DFT results

ZrTiC₂ (#141) | PW91 (remark: doubtful: it includes the strain energy of another functional's geometry) | formation energy: -0.89 eV/atom
Ca₂PBr (#166) | PET-OMat-S (machine-learned potential) | formation energy: -1.63 eV/atom
ZrHfC2 (P4/mmm) | r²SCAN | formation energy: -1.10 eV/atom
Li₄I₃Br (#221) | r²SCAN (remark: doubtful: it includes the strain energy of another functional's geometry) | formation energy: -1.56 eV/atom
AgRh₃ (#123) | GGA-PBEsol | formation energy: 0.14 eV/atom
BiAgTe₂ (#166) | GGA-PBEsol | formation energy: -0.14 eV/atom
CsCl-type AlRh | GGA-PBE | formation energy: -1.08 eV/atom [experimental value: formation enthalpy -212.7 kJ/mol (powder, direct synthesis calorimetry)]
YNi2Si2 (I4/mmm) | MACE-MPA-0 (machine-learned potential) | formation energy: -0.86 eV/atom
MoVTaC₂ (#160) | r²SCAN | formation energy: -0.47 eV/atom
shandite Sn₂Ni₃S₂ | PW91 (remark: doubtful: it includes the strain energy of another functional's geometry) | formation energy: -0.38 eV/atom
W₃VN₄ (#187) | LDA (remark: doubtful: it includes the strain energy of another functional's geometry) | formation energy: -0.82 eV/atom
TaZr₂B₆ (#166) | PET-OMAD-S (machine-learned potential) | formation energy: -0.98 eV/atom
Ni₂LaP₂ (#139) | AM05 | formation energy: -1.09 eV/atom
NbAsP (#8) | PET-OMAD-S (machine-learned potential) | formation energy: -0.67 eV/atom
Li2CP2 (I4/mmm) | PET-OMat-S (machine-learned potential) | formation energy: -0.06 eV/atom
TiRuPtSi2 (I-4m2) | PBE+SOC (remark: doubtful: it includes the strain energy of another functional's geometry) | formation energy: -0.61 eV/atom